BaZnIn₆ (space group P4/mmm) / HISS+SOC / density of states within about 0.2 eV of the Fermi level: 0.225 states/eV per atom
Y2C (space group R-3m) / r2SCAN meta-GGA / bulk modulus: 66 GPa
TaMoIr₂Co₄ (space group Cmmm), under uniaxial strain of -0.75% in the [001] direction / PET-OMat-S (machine-learned potential) / energy relative to the unstrained cell: 0.573 meV/atom / uniaxial stress, positive in tension: -1.894 GPa
W₂MoO₆ (space group P3̄1m) / WC (remark: doubtful: it includes the strain energy of another functional's geometry) / formation energy: -1.97 eV/atom
PtCo3 (space group Pm-3m) / TM / density of states within about 0.2 eV of the Fermi level: 1.072 states/eV per atom / spin polarisation near the Fermi level: -69.26 % / largest spin moment on one atom: 1.798 μB
C5H8N4O4 (space group Cc), at 2 GPa / HSE06+D3(BJ) / calculated band gap: 4.84 eV
Na₉NTe₃ (space group Pm3̄m) / HSE06 hybrid DFT (remark: doubtful: it includes the strain energy of another functional's geometry) / formation energy: -0.63 eV/atom
Hg5Be2Te7 (space group R-3m) / DFT (PBEsol) (remark: doubtful) / density of states within about 0.4 eV of the Fermi level: 0.472 states/eV per atom
SnSi₃O₆ (space group R3̄) / rev-vdW-DF2 / formation energy: -1.83 eV/atom
TiSn₃S₇Se (space group R3m) / PBEsol+DMFT / largest lasting moment of a d shell in the paramagnet: 0.000 μB / largest instantaneous moment of a d shell: 1.391 μB
L12 MnPt₃ (space group Pm3̄m) / BLYP / elastic constant C12: 141.7 GPa / elastic constant C44: 72.36 GPa / largest spin moment on one atom: 3.840 μB / Poisson's ratio (Hill average): 0.348 / longitudinal speed of sound in a polycrystal: 3.839 km/s / transverse speed of sound in a polycrystal: 1.855 km/s; vs experimental value: ordered moment = 3.6 μB (for Mn, 77 K, neutron diffraction with magnetization)
C₂H₇N₃O₂ (space group P1̄), under an applied pressure of 1 GPa / HSE06+D3 / calculated smallest direct gap: 5.156 eV